Calculated properties

| crystal | space group | system | functional | result | experiment |
|---|---|---|---|---|---|
| lithium magnesium titanium oxide Li2MgTiO4 | C2 | - | r²SCAN | electronic part of the relative permittivity at the r²SCAN level 4.31 | - |
| sodium barium copper oxide NaBaCuO3 | Cmcm | - | r²SCAN+rVV10 | net spin moment 0.0 μB/atom | - |
| PbC4O4 | I4/mcm | - | r²SCAN+rVV10 | mean atomic volume 12 Å³/atom | - |
| lithium copper vanadium sulfide Li2CuVS4 | P-42m | - | r²SCAN+rVV10 | mean atomic volume 23 Å³/atom | - |
| Na3NbO4 | R3m | - | r²SCAN | mean atomic volume 13 Å³/atom | Na3NbO4 (C2/m): volume 12.16 Å³/atom (20 K, diffraction) |
| orthorhombic NaClO4 | Cmcm | - | r²SCAN | net spin moment 0.0 μB/atom | - |
| Li-Ag-Al compound Li2AgAl | F-43m | - | r²SCAN+rVV10 | net spin moment 0.0 μB/atom | - |
| KLiTe | P-6m2 | carriers: holes | PBEsol, with the gap widened to HSE06's | ion-clamped dielectric constant (Eg increased to the HSE06 value) 3.9; static dielectric constant ε0 with a scissor correction to the HSE06 gap 8.0 | - |
| Sc-Zr compound ScZr | Fd-3m | - | r²SCAN+rVV10 | theoretical density 4.80 g/cc; energy relative to the most stable decomposition products 90 meV atom⁻¹; energy of cohesion 5.01 eV/atom; N(EF) 1.56 per eV per atom | - |
| CaSiAsBr3 | P3m1 | temperature: 300, carriers: holes, doping: 19 | phonons at Γ and the response to a field (r²SCAN+D3) | static dielectric constant used in AMSET 6.2; effective polar-mode energy Epo 30 meV | - |
| SrHgOSe | R3m | - | LDA | mean atomic volume 25 Å³/atom | - |
| InTiNbN4 | Ima2 | - | GGA-PBEsol | mean atomic volume 12 Å³/atom | - |
| zinc-blende CuI | - | - | r²SCAN+rVV10 | mean atomic volume 27 Å³/atom | volume 29.08 Å³/atom (diffraction) |
| Ca-Cd-In compound CaCd2In | Fm-3m | - | r²SCAN | mean atomic volume 24 Å³/atom | - |
| Hf-Zr-Pd-Zn compound Hf2Zr2PdZn | F222 | - | a learned potential, on a structure that the potential relaxed and DFT didn't | mean atomic volume of the structure optimised with a machine-learned potential and not with DFT 19.58 Å³/atom; MLIP formation energy (MLIP-relaxed structure, no DFT relaxation) -0.309 eV/atom; MLIP energy above competing phases (MLIP-relaxed structure, no DFT relaxation) 62 meV atom⁻¹ | - |
| lutetium copper silicide LuCuSi | P63/mmc | - | GGA-PBEsol | calculated band gap 0.0 eV | - |
| Rb-Au-Tl compound Rb2AuTl | Fm-3m | - | GGA-PBEsol | calculated band gap 0.0 eV | - |
| scandium telluride ScTe4 | P4/mcc | - | isotropic Eliashberg theory in PBEsol | isotropic Eliashberg Tc 0.3 K | - |
| lanthanum bismuth oxide LaBiO4 | C2/c | - | r²SCAN | net spin moment 0.0 μB/atom | - |
| LaNb4O6 | P4/mmm | - | r²SCAN | spin polarization P of the electric current (P < 0 for minority spin) 0.0 %; lowest Drude plasma frequency in any crystal direction 2.04 eV; maximum plasma frequency over all directions 3.69 eV; ρλ figure of merit 19.3 10⁻¹⁶ Ω m²; ρλ along the best axis 15.5 10⁻¹⁶ Ω m²; (ρλ)_max (worst axis) 37.7 10⁻¹⁶ Ω m² | - |
| indium aluminum sulfide InAlS3 | Cc | - | the Wannier-Mott model (on r²SCAN's masses and permittivity) | Wannier exciton Bohr radius aX 13.1 Å; exciton binding energy Eb (Wannier–Mott model) 0.104 eV | - |
| Na-Pt-In compound Na2PtIn | F-43m | wavelength: 633, thickness: 10 | GGA-PBE | smallest principal value of ħω_p 5.59 eV; reflectivity R(λ = 633 nm) 72 %; −ε1/ε2 at 633 nm 1.43; CIELAB L* 79; a* value 7; color coordinate b* 14 | - |
| AgBi2S3Cl | P21/m | - | r²SCAN+rVV10 | εs 74 | - |
| Sc-Ru-Pd compound Sc2RuPd | Fm-3m | - | r²SCAN | energy relative to the most stable decomposition products 44 meV atom⁻¹; N(EF) 0.32 per eV per atom | - |